First-principles data

Within r2SCAN meta-GGA, Ta2Nb5 (I4/mmm) (+1% biaxial strain in the (001) plane) is found to have a mean density of states in a window of roughly ±0.2 eV centred on EF of 1.395 states/eV per atom, an E_strained − E_unstrained of 2.674 meV atom⁻¹ and an average in-plane stress (σxx + σyy)/2 (tensile > 0) of 2.518 GPa.
Within HSE06 hybrid DFT, monoclinic Lu2TaNbO8 (P2) (fixed Gd2TaNbO8 cell) is found to have a calculated direct band gap of 5.381 eV and a median optical excitation energy of 9.780 eV.
tetragonal InBiTa2O8 (I-4) was studied in r2SCAN meta-GGA, where its calculated direct band gap equals 3.318 eV.
monoclinic Pb6S5Se (C2/m) was studied in M06-SX, where its calculated direct band gap equals 0.929 eV.
monoclinic InSbF6 (C2/m) (uniaxial [100] strain of +3%, laterally clamped) was studied in DFT (PBEsol) (remark: doubtful), where its average electron effective mass equals 0.52 m0.
Within r2SCAN meta-GGA, Cd6S2Se3Te (Pm) (+0.8% uniaxial strain along [001]) is found to have a calculated direct band gap of 0.779 eV.
Within HSE06 hybrid DFT, tetragonal Ti12Cu3Ni (I4/mmm) is found to have a calculated energy band gap of 0.00 eV.
Within rVV10, monoclinic HfZrTaSe6 (Cm) is found to have a cell volume per atom of 24.7 Å3/atom.
monoclinic Mg2Sc2Pd3Pt9 (Cm) (Cm-ordered, unlike-pair fraction 33%) was studied in DFT (PBEsol), where its formation energy per atom equals -0.78 eV/atom.
Within HSE06 hybrid DFT, tetragonal SrPd2ZnAl (I-4m2) (remark: without LO-TO splitting) is found to have a highest phonon wavenumber at q = 0 (without LO–TO splitting) of 255 cm⁻¹.
Within HSE06+D3, monoclinic CCl3F3Ge (C2/m) is found to have a calculated direct band gap of 6.468 eV.
monoclinic Fe2Ir4Au3 (C2/m) was studied in HSE06 hybrid DFT, where its mean density of states in a window of roughly ±0.2 eV centred on EF equals 0.492 states/eV per atom, its spin polarization near the Fermi level equals -32.02 % and its max. atomic spin moment ms equals 3.583 Bohr magnetons.
cubic W3Pt (Pm-3n) (fixed V3Pt cell) was studied in HSE06 hybrid DFT, where its longitudinal sound speed in the polycrystalline material equals 5.919 km/s, its isotropic aggregate VS equals 2.717 km/s and its θD from the mean sound velocity equals 382.7 K.
In the lab, unstrained CrPt3 (Pm-3m) shows a volume of 14.52 Å³/atom (diffraction). Within CHGNet 0.3.0 (machine-learned potential), L12 CrPt3 (Pm-3m) (biaxial ε∥ = -3%, (110) plane) is found to have a cell volume per atom of 14.8 Å3/atom.
rhombohedral Cd5Zn2Se3Te4 (R3m) was studied in MACE-MPA-0 (machine-learned potential), where its frequency of the lowest Γ-point optical mode (negative values denote imaginary frequencies) equals 17.20 cm⁻¹.
cubic Li9NSe3 (Pm-3m) (fixed Li9NS3 cell) was studied in r2SCAN meta-GGA, where its median optical excitation energy equals 7.131 eV.